DFT results

At the MACE-MPA-0 (machine-learned potential) level, In$_{2}$GaPBi$_{2}$ in I$\bar{4}$m2 shows a lowest optical phonon at the zone centre (negative if imaginary) of 39.68 cm⁻¹.
According to PBEsol, NbNiAs (niobium nickel arsenide) in P$\bar{6}$2m (remark: without LO-TO splitting) has a highest zone-center phonon of 294 cm⁻¹.
According to SevenNet-l3i5 (machine-learned potential), Ca$_{2}$SnSe$_{4}$ (calcium tin selenide) in Cmmm (remark: without LO-TO splitting) has a highest zone-center phonon of 207 cm⁻¹.
According to PBEsol, zinc-blende AlAs in F-43m (-1% biaxial strain in the (001) plane) has a static dielectric constant of 11.4. In experiments on unstrained AlAs (zincblende, F-43m), the static permittivity is 10.1 (298 K).
At the TPSS level, intermetallic RbBaHgBi in F$\bar{4}$3m shows an electron effective mass of 0.18 electron masses.
At the MACE-MPA-0 (machine-learned potential) level, Ti$_{3}$VC$_{3}$ (titanium vanadium carbide) in Cmcm shows a lowest optical phonon at the zone centre (negative if imaginary) of 152.0 cm⁻¹.
According to DD-RSH-CAM, AgCd2GaS4 in Pmn21 has a theoretical smallest direct gap of 2.633 eV. Experimentally, it has an optical gap of 2.15 eV (orthorhombic, 300 K).
According to rev-vdW-DF2, Sc$_{2}$Mg$_{2}$S$_{3}$Te$_{2}$ in P$\bar{3}$m1 has a theoretical band gap of 1.50 eV.
At the PET-OMAD-S+D3(BJ) (machine-learned potential) level, C18H16O4S2 in P21/c (at 2 GPa) shows a volume of 8.6 Å³ per atom. In experiments on C18H16O4S2 (P21/c) at ambient pressure, the volume is 10.39 Å³/atom (293 K, diffraction).
At the r2SCAN level, ZrAgIn in P-62m shows a density of states within about 0.2 eV of the Fermi level of 0.507 states/eV per atom, a shear modulus (Hill average) of 47.72 GPa, a Young's modulus (Hill average) of 124.7 GPa, an elastic constant C11 of 168.9 GPa, an elastic constant C12 of 70.36 GPa and an elastic constant C13 of 89.72 GPa.
At the SCAN level, TaB$_{3}$ (tantalum boride) in R$\bar{3}$m (remark: doubtful: it includes the strain energy of another functional's geometry) shows a formation energy of -0.45 eV per atom.
According to r²SCAN+rVV10, MgCa$_{5}$Te$_{5}$S in Cm (+1.5% (100) biaxial strain) has a hole mass (harmonic mean over directions) of 0.408 m_e.